Calculated properties

formula  symmetry  system  theory  remark  cell volume per atom [Å3/atom]  measured
ZnNiP  #139  -  DFT-PBEsol  -  12.8  -
NaAlS2  #15  -  MACE-MPA-0 (machine-learned potential)  -  22.4  -
CdCo2P2  #139  (100) in-plane biaxial strain of -0.75%  DFT-r2SCAN  -  13.1  -
BaMgOS  #186  -  DFT-PBEsol  -  22.0  -
Ag4HClBr2  P2/m  -  r²SCAN+D4  -  19.4  -
PbB2SiO6  #148  -  DFT-HSE06  -  10.4  -
Na3In3Se2S4  #12  -  DFT-PBEsol  -  21.9  -
Ag2B  P-3m1  -  SCAN+rVV10  -  13.7  -
Pb3ZrTi2O9  #99  -  DFT-PBEsol  doubtful: it relaxed to a cell whose proportions differ from the given one's by over 8%  13.1  -
ordered NbGa0.5Al1.5  #166  -  DFT-HSE06  -  15.5  -
MgTl2SiTe4  #121  -  SCAN+rVV10  -  31.4  -
B7N6P  R3m  -  DFT-PBEsol  -  6.5  -
c-BN  -  -1.5% [111] uniaxial strain  DFT (LDA)  -  5.7  unstrained BN (F-43m): volume 5.91 Å³/atom (diffraction)
Al2S3  #9  -  DFT-r2SCAN  -  21.8  -
ScSbNi2O6  R3  -0.5% biaxial strain in the (11-20) plane  DFT-HSE06  not the ground state  10.8  -
SiGe  P-6m2  at 6 GPa  DFT-HSE06  -  20.0  -
BaAu2GaGe  #119  (110) in-plane biaxial strain of -2.25%  r²SCAN+SOC  -  22.7  -
ZrNi2Ge  #194  -  GAM  -  14.5  -
La3Y3Bi3Te2Se  #8  at p = 1 GPa  DFT-HSE06  -  31.1  -
Ta2TiWSi4  #25  -  OFR2  -  15.2  -
Au5Cu  Pmmm  -  DFT-r2SCAN  -  16.5  -
CaRh2GaSi  #107  at p = 10 GPa  PET-OMat-S (machine-learned potential)  -  16.4  -
Sr8RuIr3  #221  +2% [111] uniaxial strain  DFT-HSE06  -  31.8  -
antiperovskite Mg3NSb  -  -  DFT-PBEsol  -  16.3  -